Computed values

| Compound | Symmetry | Case | lab value | Theory | Remark | Result |
|---|---|---|---|---|---|---|
| BaCr2O5 | Pmmn | - | - | DFT-PBEsol | without LO-TO splitting | top zone-centre optical mode 878 1/cm |
| VSe2 | No. 164 | ferromagnetic order | - | MS-PBEl | doubtful | magnetic moment per atom 0.34 μB per atom |
| VRbCs2OF5 | No. 107 | - | - | PET-OMat-S (machine-learned potential) | - | volume per atom 20.5 Å³ per atom |
| VZrCaSrO6 | No. 216 | - | - | PET-OMat-S (machine-learned potential) | - | volume per atom 12.9 Å³ per atom |
| CrFe3 | R-3m | - | - | MEAM (force field) | - | lowest optical-branch frequency at the BZ center (negative for an imaginary mode) 119.3 1/cm |
| SrCaY4O8 | Amm2 | +2.4% biaxial strain in the (001) plane | - | optB88-vdW | - | calculated minimum vertical band gap 3.286 eV |
| SnAuCd | No. 216 | - | - | SevenNet-0 (machine-learned potential) | - | formation energy -0.22 eV atom⁻¹ |
| ordered In0.5Ga0.5P | No. 156 | - | - | GFN1-xTB (tight binding) | - | volume per atom 24.2 Å³ per atom |
| ordered In0.4Ga0.6P | No. 8 | +1.2% axial strain in the [010] direction | - | GFN1-xTB (tight binding) | - | volume per atom 23.8 Å³ per atom |
| Cu4LiCo7 | No. 25 | - | - | DFT-PBEsol | - | formation energy 0.12 eV atom⁻¹ |
| AgMg2SrSi | No. 107 | - | - | PBEsol+D3(BJ) | - | mean density of states in a window of roughly ±0.2 eV centred on E_F 0.406 states/eV per atom |
| C18H4Cl4As4S4 | No. 2 | - | - | r2SCAN+D3(BJ) | - | D_calc 2.422 g cm⁻³; average distance from each atom to its closest neighbor 1.455 angstrom; cell parameter a 7.149 angstrom; unit-cell edge length b 8.580 angstrom; unit-cell edge length c 9.893 angstrom; mean As-site bond distance (CN = 2) 1.940 angstrom |
| TiZrGe | No. 189 | at p = 10 GPa | - | vdW-DF2 | - | volume per atom 18.4 Å³ per atom |
| bixbyite In2O3 | - | - | a = 10.1 Å (cubic, 300 K), density 7.179 g/cm³ (D5_3) | DFT-r2SCAN | - | cell parameter a 10.18 angstrom; D_calc 6.995 g cm⁻³; average distance from each atom to its closest neighbor 2.144 angstrom; minimum distance from In to its nearest neighbors 2.139 angstrom; longest In–neighbour distance in the first coordination sphere 2.233 angstrom |
| Pd4Ni3La2 | No. 69 | - | - | DFT-r2SCAN | - | calculated electronic band gap 0.00 eV |
| Ga3PAsSb | P3m1 | - | - | PET-OMat-S (machine-learned potential) | - | formation energy -0.24 eV atom⁻¹ |
| W2CrRuN4 | P3m1 | - | - | DFT-PBEsol | - | mean density of states in a window of roughly ±0.2 eV centred on E_F 0.574 states/eV per atom |
| In5CuPd4 | No. 156 | - | - | PET-OMat-S (machine-learned potential) | - | formation energy -0.26 eV atom⁻¹ |
| RuPt9Mg2 | No. 123 | - | - | r2SCAN+rVV10 | - | volume per atom 14.9 Å³ per atom |
| Ni2Mo3Nb4 | No. 164 | -0.75% axial strain in the [1-100] direction | - | DFT-PBEsol | - | volume per atom 15.3 Å³ per atom |
| Al2ZnSe4 | No. 166 | biaxially strained by +2% in the (0001) plane | unstrained Al2ZnSe4 (I-4): band gap 3.52 eV (13 K, optical energy gap) | rev-vdW-DF2 | - | calculated electronic band gap 0.68 eV |
| BaSi7P10 | No. 1 | biaxially strained by -0.8% in the (001) plane | - | DFT-PBEsol | - | orientationally averaged effective hole mass (harmonic average) 0.791 m_e; E_strained − E_unstrained 1.183 meV per atom; mean in-plane stress σ_∥ (positive = tensile) -1.128 GPa |
| B4NP2Sb | No. 156 | - | - | mBEEF | - | volume per atom 11.8 Å³ per atom |
| VO2 | No. 60 | - | VO2 (P21/c): volume 9.79 Å³/atom (diffraction) | DFT-PBEsol | - | volume per atom 9.5 Å³ per atom |
| Rh3MnCa2 | No. 166 | - | - | DFT-PBEsol | - | formation energy -0.31 eV atom⁻¹ |
| BiSc2SbSe6 | No. 8 | +4.5% [001]/[010] shear strain | - | DD-PBE0 | doubtful: the k-points may have missed a band edge, or a crossing of bands | calculated electronic band gap 1.34 eV |
| Rh2PuSi2 | No. 139 | biaxially strained by +1% in the (100) plane | - | DFT-HSE06 | not the ground state | magnetic moment per atom 1.08 μB per atom |
| IrFeLaSi2 | No. 22 | F222 atomic arrangement | - | OFR2 | doubtful: it includes the strain energy of another functional's geometry | energy difference ΔE with respect to the I-4m2 ordered configuration -5.594 meV per atom |
| Ta5W2 | I4/mmm | - | - | PET-OMat-S (machine-learned potential) | without LO-TO splitting | top zone-centre optical mode 181 1/cm |
| Au5Mn | No. 12 | - | - | DFT-r2SCAN | - | magnetic moment per atom 0.76 μB per atom |
| CdCuLuAs2 | No. 156 | - | - | DFT-r2SCAN | - | calculated minimum vertical band gap 0.785 eV |
| AlRu3Ni4 | No. 47 | - | - | MGGAC | - | calculated electronic band gap 0.00 eV |